Simulation summary

The (11-20) facet of GeS (germanium(II) sulfide) in R3m (7.5 Å thick film) was studied in HSE06@PBE, where its calculated smallest direct gap equals 1.479 eV. When bulk GeS (Pnma) is measured, the smallest direct gap is 1.6 eV (single crystal, room-temperature absorption). The (100) facet of In2SrI4 in C2/m (12.2 Å thick film) was studied in r²SCAN+SOC, where its ionization potential equals 5.78 eV.